Computed values

[PBE] fluorite-type lanthanum dihydride (#225), under biaxial strain of +1% in the (001) plane, other dimensions fixed (remark: without LO-TO splitting): highest-frequency Γ mode without LO–TO splitting = 916 1/cm
[PBEsol] AlB2-type yttrium diboride (#191), uniaxial strain ε = +1% along [11-20]: electronic density of states near the Fermi level (within about 0.2 eV) = 0.327 states/eV per atom, avg. Fermi velocity vF = 6.022 10⁵ m/s, orientationally averaged unscreened plasma frequency = 5.213 eV, mean ρ0 × λ over crystal directions = 11.48 10⁻¹⁶ Ω m², strain energy per atom = 1.312 meV atom⁻¹, uniaxial stress (tension positive) = 3.510 GPa
[PBEsol+D3] Ca2AsCl (#166) (remark: without LO-TO splitting): highest-frequency Γ mode without LO–TO splitting = 248 1/cm
[PBEsol] rocksalt calcium telluride: cell parameter a = 6.292 angstrom, mass per unit volume = 4.471 g/cm³, ⟨dNN⟩ = 3.146 angstrom, average distance from Te to its 6 nearest neighbors = 3.146 angstrom [expt.: a = 6.345 Å (rocksalt), density = 4.33 g/cm³ (B1)]
[PBEsol] BeZnS2 (#115), -3.6% [100] uniaxial strain, lateral dimensions fixed: computed energy band gap = 2.6 eV
[PBEsol] NbZrN2 (#129): c33 = 637.5 GPa, c44 = 85.42 GPa, polycrystalline Poisson's ratio ν (Hill average) = 0.284, speed of sound (longitudinal, polycrystalline) = 7.885 km/s, transverse sound velocity vt of the polycrystalline aggregate = 4.334 km/s, Debye temperature from elastic wave velocities = 643.8 K
[PBEsol] TiNbCN (#160): resistivity ρ at 300 K = 18 μΩ-cm
[PBEsol] yttrium platinum antimonide (#216), P = 1 GPa: lowest optical phonon frequency at Γ (imaginary shown as negative) = 135.2 1/cm, κl,avg (300 K) = 5.786 W/m-K, isotropic average of the lattice thermal conductivity tensor at 300 K in the absence of isotopic disorder = 5.811 W/m-K
[BLYP] hcp zinc, P = 5 GPa: (ρλ)_ab = 10.07 10⁻¹⁶ Ω m², ρλ figure of merit for c-axis transport = 9.014 10⁻¹⁶ Ω m²
[PBEsol] ZnTe (F-43m), +0.5% biaxial strain in the (001) plane: mh* (harmonic average over directions) = 0.182 m₀, polycrystalline shear modulus in the Voigt-Reuss-Hill approximation = 24.11 GPa, E_Hill = 62.49 GPa, strain energy per atom = 0.064 meV atom⁻¹, polycrystalline Poisson's ratio ν (Hill average) = 0.296 [expt.: unstrained ZnTe (F-43m): shear modulus = 23.5 GPa, Young's modulus = 61.1 GPa, Poisson's ratio = 0.3 (isotropic average of measured elastic constants); unstrained ZnTe (zinc blende, F-43m): hole mass = 0.6 m_e (single value)]
[rigid-ion Morse (force field)] ordered Mg0.5Zn0.5O (#166), uniaxial strain ε = -0.8% along [1-100]: lowest optical phonon frequency at Γ (imaginary shown as negative) = 194.4 1/cm
[PBEsol] BaCu2O2 (#139): computed energy band gap = 0.0 eV
[PBEsol] rock-salt HfC (Fm-3m): electronic density of states near the Fermi level (within about 0.4 eV) = 0.151 states/eV per atom, orientationally averaged unscreened plasma frequency = 3.549 eV, mean ρ0 × λ over crystal directions = 27.08 10⁻¹⁶ Ω m²
[r²SCAN+SOC] LuBr2 (#225): computed energy band gap = 0.0 eV
[PBE] ZrTaCN (#123): volume = 12 Å3/atom
[r²SCAN] Ta (Im-3m), +2% biaxial strain in the (001) plane: resistivity ρ at 300 K = 16 μΩ-cm [expt.: unstrained Ta (Im-3m): resistivity = 13.5 μΩ cm (298 K)]
[PBE] body-centered cubic potassium, +2% [110] uniaxial strain, lateral dimensions fixed: electronic density of states near the Fermi level (within about 0.2 eV) = 0.742 states/eV per atom, avg. Fermi velocity vF = 8.340 10⁵ m/s
[PBEsol] ordered Ga0.5Al0.5N (#156), +2% biaxial strain parallel to (11-20): ε⊥ (normal to the (11-20) plane) = -1.150 %
[HSE06] HfZrNb2N4 (#65): computed energy band gap = 0.0 eV
[HSE06@PBE] ordered ZnS0.5Se0.5 (#156): computed energy band gap = 2.6 eV
[PBEsol] nickel monoaluminide (#123), fixed NiCu cell: net spin moment = 0.0 μ_B/atom
[PBEsol] TiNbN2 (#187): lowest optical phonon frequency at Γ (imaginary shown as negative) = 202.3 1/cm, phonon-limited basal-plane resistivity at 300 K = 27.88 μΩ-cm, phonon contribution to the c-axis resistivity at 300 K = 56.98 μΩ-cm, λ = 0.419, conduction-electron mean free path at 300 K = 4.179 nm
[HSE06@PBE] α-quartz silica: computed energy band gap = 7.7 eV [expt.: band gap = 9.0 eV (quartz, approximate)]
[PBEsol] AuCu3-type YIn3 (remark: doubtful): avg. Fermi velocity vF = 6.423 10⁵ m/s